vdW-DF2 run on Na₃Sr₃AsSb₂ [No. 189], at 6 GPa finished: cell volume per atom = 28 Å³/atom
PBEsol run on RbK₂TaSe₄ [No. 121] finished: mean electronic dielectric constant ε∞ = 3.824, static refractive index n(0) averaged over directions = 1.956, signed birefringence (nε − nω) = -0.028
r2SCAN+SOC run on Rh2Bi2SeS [P21] (remark: doubtful) finished: orientationally averaged effective hole mass (harmonic average) = 0.369 mₑ
PBEsol run on cubic BaF2 [Fm-3m] finished: cell volume per atom = 19 Å³/atom [observed: volume 19.86 Å³/atom (diffraction)]
PBEsol run on La₆GaFeO₂ [No. 225] (remark: not the ground state) finished: mass density = 6.881 g/cm3, mean nearest-neighbor separation = 2.667 angstrom, unit-cell edge length a = 9.853 angstrom, average nearest-neighbor distance around Ga (CN = 12) = 3.484 angstrom, average nearest-neighbor distance around Fe (CN = 12) = 3.484 angstrom
N12 run on SrTeO₄ [No. 166] finished: minimum optical phonon frequency ω_min at the Γ point (imaginary modes negative) = -60.72 1/cm, mean electronic dielectric constant ε∞ = 6.135, static refractive index n(0) averaged over directions = 2.477
PBEsol run on MgZn2O3 [I-4m2], at 15 GPa finished: minimum optical phonon frequency ω_min at the Γ point (imaginary modes negative) = 106.1 1/cm
PBEsol run on AgAlGeSe₂S₂ [No. 5] finished: cell volume per atom = 23 Å³/atom
MS-PBEl run on MnFeIn₂ [No. 123] finished: density of states N(E) averaged over approximately EF ± 0.4 eV = 0.394 states/eV per atom, spin polarization near EF = -10.77 %, highest spin magnetic moment among all atomic sites = 3.536 μB
revTPSS run on CsRhSe₂ [No. 166] finished: orientationally averaged effective hole mass (harmonic average) = 0.945 mₑ
PET-OMat-S (machine-learned potential) run on Sr₂CaGaN₃ [No. 123], +1.8% shear strain between [110] and [001] (remark: without LO-TO splitting) finished: highest optical phonon frequency at Γ = 773 1/cm
r2SCAN run on Y₂CuAg [No. 38] finished: mass density = 6.250 g/cm3, mean nearest-neighbor separation = 2.896 angstrom, unit-cell edge length a = 4.637 angstrom, lattice parameter b = 3.765 angstrom, unit-cell parameter c = 10.63 angstrom, Cu-site bond length averaged over the 9 nearest neighbours = 2.984 angstrom
vdW-DF3-opt1 run on Hf₂GeAs₃ [No. 115] (remark: doubtful) finished: density of states N(E) averaged over approximately EF ± 0.4 eV = 0.356 states/eV per atom
PET-MAD-S 1.6+D3(BJ) (machine-learned potential) run on CsCaH₂F [No. 123] finished: enthalpy of formation = -1.6 eV atom⁻¹
r2SCAN+SOC run on ordered Sn₀.₅Ge₂.₅N₄ [No. 216], +1.6% biaxial strain in the (001) plane finished: cell volume per atom = 11 Å³/atom
PBEsol run on BaPdZn₂ [No. 160] finished: directionally averaged resistivity–mean free path product = 13.03 10⁻¹⁶ Ω m², in-plane ρλ product = 11.12 10⁻¹⁶ Ω m², ρλ product along [001] = 19.88 10⁻¹⁶ Ω m², ν (Hill average) = 0.341, longitudinal sound velocity vl (polycrystalline) = 3.402 km s⁻¹, isotropic aggregate VS = 1.673 km s⁻¹
HSE12+SOC run on La2RhCuC [P4/mmm] finished: cell volume per atom = 22 Å³/atom
r2SCAN run on BaSnF₆ [No. 225], -1.6% biaxial strain in the (001) plane finished: static dielectric constant κ = 5
LDA run on K₂Cd₂SnTe₄ [No. 12] (remark: doubtful) finished: orientationally averaged effective hole mass (harmonic average) = 0.494 mₑ
r2SCAN run on VIrO4 [Cmmm] finished: enthalpy of formation = -1.8 eV atom⁻¹
HSE06 run on Cu₇Al [No. 225], on the lattice of Rh7Al finished: calculated Eg = 0.0 eV
r2SCAN0 run on SrBePH [P3m1], on the lattice of CaBePH finished: calculated minimum direct band gap = 4.067 eV
r2SCAN+D3(BJ)-ATM run on Ca₂SnO₄ [No. 55] finished: mean electronic dielectric constant ε∞ = 3.660, static refractive index n(0) averaged over directions = 1.913
optB88-vdW run on In₂Al₄AsSb₅ [No. 156] finished: calculated Eg = 0.0 eV